Calculated properties

r2SCAN meta-GGA predicts that ScLiS$_2$ (space group P$\bar{3}$m1, no. 164) has a theoretical lowest direct band-gap energy E$_{dir}$ of 2.746 eV.
GGA-PBEsol predicts that MgZn3O4 (space group P-43m) (-4.5% uniaxial strain along [001], other dimensions held) has a theoretical lowest direct band-gap energy E$_{dir}$ of 1.305 eV. Experiment gives MgZn3O4 (alloy, P63mc) a band gap of 3.83 eV (film, optical absorption).
PBEsol0 gives CdHgSTe (space group Pmm2) (+1.6% biaxial strain in the (001) plane, other dimensions held) (remark: doubtful: the run may have ended in a false, metastable or unconverged electronic or spin state) a theoretical lowest direct band-gap energy E$_{dir}$ of 0.189 eV.
GGA-PBEsol predicts that Zn7S3Te4 (space group Imm2) has a theoretical lowest direct band-gap energy E$_{dir}$ of 0.611 eV.